Calculated properties

Measurements on CaB2O4 (Pccn) find a volume of 10.35 Å³/atom (diffraction). At the r2SCAN level, monoclinic calcium metaborate (space group C2/c) shows a cell volume per atom of 10.9 Å³/atom.